Task: estimate the hybrid DFT (HSE06) result for monoclinic TaSbO4 in C2/c.
Answer: calculated bandgap energy 3.44 eV
Experiment gives TaSbO4 (Pna21) a band gap of 3.7 eV (powder, diffuse reflectance).

Q: What does DFT (r2SCAN) give for rhombohedral Ba2PbSbO6 in R-3?
A: The mean atomic volume is 15.5 Å³ per atom.

Task: estimate the DFT (r2SCAN) result for rhombohedral ThUAs2 in R-3m (remark: the magnetic order is undecided).
Answer: maximum on-site magnetic moment 2.39 μ_B, saturation magnetization 0.29 T, abs(P(EF)) 37 % and magnetic energy difference ΔE = E_other − EFM (lowest-energy other order) 3 meV per magnetic atom

Q: What does DFT (r2SCAN) give for cubic YbBe2 in Fd-3m?
A: The magnetic moment is 0.00 Bohr magnetons per atom.

Task: estimate the r2SCAN+U result for CsFeTiO4 in Cm.
Answer: crystallographic density Dx 3.43 g/cm3 and signed distance to the hull of all other phases (positive above) 23 meV per atom

Q: What does r2SCAN+rVV10 give for rhombohedral Na2DyInSe4 in R-3m (remark: 4f moments left out)?
A: The magnetic moment is 0.00 Bohr magnetons per atom.

Task: estimate the DFT (PBE) result for monoclinic CaMoF5 in C2/c.
Answer: maximum on-site magnetic moment 1.64 μ_B, saturation magnetization 0.00 T and magnetic energy difference ΔE = E_other − EFM (lowest-energy other order) -11 meV per magnetic atom

Task: estimate the DFT (r2SCAN) result for monoclinic CaFeO2Cl in C2/m.
Answer: enthalpy of formation -2.35 eV per atom